First-principles data

r²SCAN predicts that NiAs-type ScTe has a theoretical band-gap energy of 0.00 eV. In the lab, Ta2O5 (phase not stated) shows a band gap of 3.9 eV. HSE gives Ta$_{2}$O$_{5}$ (C2, no. 5) a theoretical band-gap energy of 3.80 eV. HSE gives Cd6PtO8 (Fm-3m) a theoretical band-gap energy of 1.10 eV. r²SCAN gives Pt$_{2}$AcRa (I4$_{1}$/amd, no. 141) a theoretical band-gap energy of 0.00 eV. r2SCAN+rVV10 gives Cs$_{2}$Se$_{3}$S$_{2}$ (P2$_{1}$2$_{1}$2$_{1}$, no. 19) a theoretical band-gap energy of 0.74 eV. In the lab, WO2Cl2 (Cc) shows a band gap of 2.8 eV (UV-vis diffuse reflectance). r2SCAN+D4 predicts that WO2Cl2 (Imm2) has a theoretical band-gap energy of 2.23 eV. r2SCAN+rVV10 predicts that BiMgNa (Cmc2$_{1}$, no. 36) has a theoretical band-gap energy of 0.42 eV. As measured, AgTe (orthorhombic, Pnma) has a band gap of 0.73 eV. GW (G0W0 from r2SCAN) predicts that AgTe (P2$_{1}$/c, no. 14) (start: r²SCAN) has a theoretical band-gap energy of 0.91 eV. rev-vdW-DF2 gives BaAs$_{4}$O$_{6}$S (P6/mmm, no. 191) a theoretical band-gap energy of 1.38 eV. When InHg (R-3m) is measured, the band gap is 0 eV (a metal, no gap). GGA-PBEsol predicts that InHg (R$\bar{3}$m, no. 166) has a theoretical band-gap energy of 0.00 eV. HSE predicts that AuAg$_{3}$Cs$_{4}$I$_{8}$ (Pm, no. 6) has a theoretical band-gap energy of 3.03 eV. vdW-DF3-opt2 predicts that SbOBr (P4/nmm, no. 129) has a theoretical band-gap energy of 1.50 eV. Measurements on InTlS2 (monoclinic layered, C2/c) find a band gap of 2.23 eV (300 K, optical measurements). HSE predicts that TlSe-type InTlS$_{2}$ (I4/mcm, no. 140) has a theoretical band-gap energy of 1.49 eV. r2SCAN+rVV10 predicts that Be$_{6}$Li$_{6}$K$_{8}$SiF$_{30}$ (Pm$\bar{3}$, no. 200) has a theoretical band-gap energy of 7.43 eV. Experiment gives Cd2P2Se6 (R-3) a band gap of 2.28 eV (rhombohedral). HSE gives Cd$_{2}$P$_{2}$Se$_{6}$ (R$\bar{3}$, no. 148) a theoretical band-gap energy of 2.14 eV. In the lab, BiTaO4 (P-1) shows a band gap of 3.06 eV (powder, UV-vis diffuse reflectance). HSE predicts that BiTaO4 (Pnna) has a theoretical band-gap energy of 4.47 eV. HSE predicts that As$_{2}$P$_{2}$S$_{4}$ (C2/c, no. 15) has a theoretical band-gap energy of 2.80 eV. HSE predicts that monoclinic TaLaO$_{4}$ has a theoretical band-gap energy of 5.06 eV. GW (G0W0 from r2SCAN) predicts that NaCs$_{2}$SbS$_{4}$ (I$\bar{4}$2m, no. 121) has a theoretical band-gap energy of 4.35 eV. r²SCAN gives BeNiCoSi (F$\bar{4}$3m, no. 216) a theoretical band-gap energy of 0.00 eV. HSE gives PbZn2S3 (Pmn21) a theoretical band-gap energy of 2.43 eV. HSE predicts that RbInC$_{2}$O$_{6}$ (R$\bar{3}$, no. 148) has a theoretical band-gap energy of 5.30 eV. Measurements on PdTe (P63/mmc) find a band gap of 0 eV (a metal, no gap). r²SCAN predicts that PdTe (Fm$\bar{3}$m, no. 225) has a theoretical band-gap energy of 0.00 eV. When SiC (P63mc) is measured, the band gap is 2.86 eV (6H, 300 K). HSE gives 6H-SiC (P6$_{3}$mc, no. 186) a theoretical band-gap energy of 2.91 eV.